With r²SCAN, we obtain for Al$_{3}$PAs$_{2}$ (Imm2) (biaxially strained by +1.5% in the (001) plane) a volume of 22.4 Å³/atom.
Calculations on Co$_{2}$Ni$_{2}$GeTi (P4mm) with r²SCAN (remark: doubtful: it relaxed to a cell whose proportions differ from the given one's by over 8%) yield a volume of 12.1 Å³/atom.
With r²SCAN+D3(BJ), we obtain for 1T-HfS2 (P-3m1) (-4.5% uniaxial strain along [11-20]) a volume of 21.5 Å³/atom.
Calculations on Nb$_{3}$MoS$_{8}$ (R3m) (biaxially strained by -1.5% in the (0001) plane) with r²SCAN+D3(BJ) yield a volume of 18.5 Å³/atom.
Calculations on PInO$_{3}$ (Cmc2$_{1}$) with r²SCAN yield a volume of 13.4 Å³/atom.
With HSE06, we obtain for NiCo$_{2}$SiGe (P$\bar{6}$m2) (pressurized to 12 GPa) a volume of 11.3 Å³/atom.
Calculations on AgCN (P6mm) with sX-LDA yield a volume of 18.0 Å³/atom.
With PBE0, we obtain for SiGeS2Se2 (P1) a volume of 25.6 Å³/atom.
When Nb (Im-3m) is measured, the volume is 18.56 Å³/atom (diffraction). With GFN1-xTB (tight binding), we obtain for Nb (Fddd) (remark: doubtful: it relaxed to a cell whose proportions differ from the given one's by over 8%) a volume of 19.7 Å³/atom.
With HSE06, we obtain for SrAg$_{2}$S$_{2}$ (I4$_{1}$/amd) a volume of 24.3 Å³/atom.
Calculations on Ti$_{5}$Sn (Cmmm) with r²SCAN yield a volume of 17.8 Å³/atom.
In experiments on unstrained CaSb2O6 (P-31m), the volume is 13.27 Å³/atom (294 K, diffraction). With rev-vdW-DF2, we obtain for PbSb2O6-type CaSb2O6 (P-31m) (-1.5% biaxial strain in the (0001) plane) a volume of 13.3 Å³/atom.
With GAM, we obtain for In$_{4}$Al$_{4}$NAs$_{7}$ (R3m) a volume of 25.4 Å³/atom.
When Si (Ia-3) at ambient pressure is measured, the volume is 18.26 Å³/atom (diffraction). With GFN1-xTB (tight binding), we obtain for Si (Ia-3) (at 6 GPa) a volume of 18.9 Å³/atom.
Calculations on Sn$_{2}$Pb$_{3}$SeTe$_{4}$ (R3m) with rVV10 yield a volume of 33.9 Å³/atom.
Calculations on Sc$_{3}$Al$_{2}$N$_{5}$ (R$\bar{3}$m) (biaxially strained by +1% in the (0001) plane) with r²SCAN yield a volume of 10.3 Å³/atom.
With PBEsol, we obtain for L10 AuPd a volume of 15.8 Å³/atom.
Calculations on Ti$_{3}$Au$_{2}$Ga (P4/mmm) with PBEsol yield a volume of 15.9 Å³/atom.
In experiments on CuAsS (Pnma), the volume is 19.35 Å³/atom (298 K, diffraction). With PBEsol+D3(BJ), we obtain for CuAsS (P$\bar{3}$m1) a volume of 18.3 Å³/atom.
Calculations on AgCd$_{2}$GaTe$_{4}$ (I$\bar{4}$2m) with Hartree-Fock yield a volume of 36.6 Å³/atom.
With PBEsol, we obtain for Y$_{4}$O (Pm$\bar{3}$m) a volume of 23.2 Å³/atom.
With r²SCAN, we obtain for RuPd5 (P-62m) a volume of 14.7 Å³/atom.
Calculations on Ta$_{3}$Ni (P4/mmm) with rev-vdW-DF2 yield a volume of 16.2 Å³/atom.
Calculations on SiGe$_{7}$ (P$\bar{4}$m2) (pressurized to 2 GPa) with PBEsol yield a volume of 22.0 Å³/atom.